Computed values

DFT (LDA) run on orthorhombic GaAgS₂(010) [Pna2₁], film thickness 11.9 Å finished: calculated VBM–CBM gap = 1.41 eV [experiment: GaAgS2 (Pna21): band gap = 2.7 eV (nanostructure, 295 K, optical absorption)]